Simulation summary

## CoPtF6 [R-3], -0.8% biaxial strain in the (10-10) plane
SevenNet-l3i5 (machine-learned potential) results
energy difference ΔE with respect to the unstrained lattice: 0.336 meV per atom
mean in-plane stress σ∥ (positive = tensile): -0.507 GPa

## Cs2PdH6 [Fm-3m, cubic], at 3 GPa
DD-PBE0 results
calculated smallest valence-to-conduction band gap at the same k-point: 5.535 eV

## TiTa2Nb3N6 [P3m1, trigonal]
DFT-r2SCAN results
average volume per atom: 10.6 Å^3/atom

## alpha-quartz GeO2 [P3121, trigonal], +3% biaxial strain in the (0001) plane
DFT-HSE06 results
average volume per atom: 14.7 Å^3/atom
experiment: unstrained GeO2 (P3221): volume = 13.53 Å³/atom (diffraction)